First-principles data

Compound, Space group, System, Method, Average volume per atom [Å3/atom], experiment
CaF2-type PtGa₂, -, ε_biax = +2% in the (110) plane, r2SCAN, 17.6, unstrained PtGa2 (Fm-3m): volume = 17.21 Å³/atom (diffraction)
tetragonal germanium dioxide, -, at 4 GPa, PET-OMAD-S (machine-learned potential), 9.3, GeO2 (P42/mnm) at ambient pressure: volume = 9.20 Å³/atom (diffraction)
antifluorite magnesium silicide, -, ε_biax = -2.4% in the (001) plane, PET-MAD-S 1.6+D3(BJ) (machine-learned potential), 20.0, unstrained Mg2Si (Fm-3m): volume = 21.34 Å³/atom (diffraction)
rhombohedral sodium azide, -, at 1.5 GPa, PET-OMAD-S (machine-learned potential), 13.8, -
A15 Mo₃Ga, -, -, PET-OMAD-S (machine-learned potential), 14.8, "volume = 15.06 Å³/atom (65 K, diffraction)"
ordered In₀.₅Ga₀.₅N, P3m1, -, PBE, 14.0, -
pyrite copper disulfide, -, -, PBEsol, 15.5, volume = 16.17 Å³/atom (diffraction)
Ga₂AlP₃, I-4m2, -, LDA, 20.1, -
zinc telluride, P6₃/mmc, -, PET-OMAD-S (machine-learned potential), 23.0, ZnTe (F-43m): volume = 28.22 Å³/atom (diffraction)
cubic boron arsenide, -, at 12 GPa, PBE, 12.9, BAs (F-43m) at ambient pressure: volume = 13.63 Å³/atom (diffraction)
antifluorite sodium selenide, -, -, PBEsol, 26.0, volume = 26.31 Å³/atom (diffraction)
anatase-type SnO2, I41/amd, -, MACE-MPA-0 (machine-learned potential), 14.1, SnO2 (P42/mnm): volume = 11.91 Å³/atom (diffraction)